First-principles data

We ran rVV10 on mercury(I) iodide (No. 67) and found that its theoretical band gap is 0.00 eV. Measurements on HgI (I4/mmm) find a band gap of 2.37 eV (at 300 K, by optical absorption, on a single crystal). We ran B1WC on Rb4HCl2Br (No. 10) and found that its theoretical band gap is 4.63 eV. We ran PBEsol on LaY2Cd3 (No. 164) and found that its theoretical band gap is 0.00 eV. We ran LDA on Sr2TaNbF14 (Pm) and found that its theoretical band gap is 4.81 eV. We ran PBEsol on RbK4AuBi2 (No. 166) and found that its theoretical band gap is 0.33 eV. When D019 WIr3 (No. 194) is calculated with mBEEF, the theoretical band gap is 0.00 eV. When Ag3PdNi (No. 10) (pressurized to 8 GPa) is calculated with HSE12 (remark: doubtful: the cell isn't fully relaxed), the theoretical band gap is 0.00 eV. When LaNi3Ag2 (No. 65) is calculated with r²SCAN, the theoretical band gap is 0.00 eV. When Rb2HfCl2I4 (C2/m) (-0.5% uniaxial strain along [100]) is calculated with WC, the theoretical band gap is 2.32 eV. When lithium hydrogen selenide (No. 40) is calculated with HSE06, the theoretical band gap is 3.77 eV. We ran LDA on Sn4ZnPbS2Te4 (No. 8) and found that its theoretical band gap is 0.54 eV. We ran HISS+SOC on Na2Ga2OSe3 (No. 5) (+0.5% strain applied along the [010] axis) and found that its theoretical band gap is 3.21 eV. When LiMgZrAu (No. 216) is calculated with PBE0, the theoretical band gap is 1.20 eV. When niobium iron antimonide half-Heusler (-1% equibiaxial strain in (001)) is calculated with M11, the theoretical band gap is 5.85 eV. When unstrained NbFeSb (F-43m) is measured, the band gap is 0.51 eV (at an unstated temperature, from high-temperature transport measurements). We ran HSE12 on TaSi4C3Ge2 (Cm) and found that its theoretical band gap is 0.00 eV. When In2AlGaP2Sb2 (No. 8) (-0.8% equibiaxial strain in (010)) is calculated with HSE06, the theoretical band gap is 1.14 eV. We ran DD-RSH-CAM on Ga2O3 (R3m) and found that its theoretical band gap is 4.96 eV. In experiments on Ga2O3 (beta, monoclinic, C2/m), the band gap is 4.85 eV. When GaAlN2 (No. 115) (pressurized to 2.5 GPa) is calculated with WC, the theoretical band gap is 2.75 eV. When AgBiOSe (P4/nmm) is calculated with HSE06, the theoretical band gap is 1.07 eV. In the lab, AgBiOSe (P4/nmm) shows a band gap of 0.95 eV (powder, diffuse reflectance). When Sc2SSe2 (No. 71) is calculated with HSE06, the theoretical band gap is 1.25 eV. When V3Mn6AlGa2 (Immm) is calculated with r2SCAN+rVV10 (remark: doubtful), the theoretical band gap is 0.00 eV. We ran PBEsol+D3(BJ) on CdZnGe2Bi4 (No. 82) and found that its theoretical band gap is 0.00 eV. When Sc3InY2N6 (No. 156) is calculated with evGW0@PBEsol, the theoretical band gap is 1.20 eV. We ran HSE06 on In2GaAlAs3P (No. 8) (+2% equibiaxial strain in (001)) and found that its theoretical band gap is 1.12 eV. We ran HSE06+D3(BJ) on InAlS3 (No. 12) and found that its theoretical band gap is 2.47 eV. When cubic hafnium(IV) nitride (No. 220) is calculated with GLLB-SC, the theoretical band gap is 2.27 eV. When it is measured, the band gap is 2.05 eV (soft X-ray absorption and emission spectroscopy). We ran HSE03 on Zr3CdC (Pm-3m) (on the lattice of Zr3InC) and found that its theoretical band gap is 0.00 eV. We ran HSEsol on In5SnSb3Te (P1) (-1.2% uniaxial strain along [010]) and found that its theoretical band gap is 0.15 eV. When α-nitrogen (No. 205) (pressurized to 3 GPa) is calculated with DD-r2SCANH, the theoretical band gap is 13.23 eV. Experiment gives N2 (Pa-3) an optical gap of 8.5 eV (film, 6 K, VUV absorption). We ran HSE06 on In4PBi3 (No. 215) and found that its theoretical band gap is 0.00 eV. We ran HSEsol on Mg4BeSe2Te3 (Imm2) and found that its theoretical band gap is 2.75 eV. We ran HSEsol on Na2MgCdAs2 (No. 115) and found that its theoretical band gap is 0.97 eV.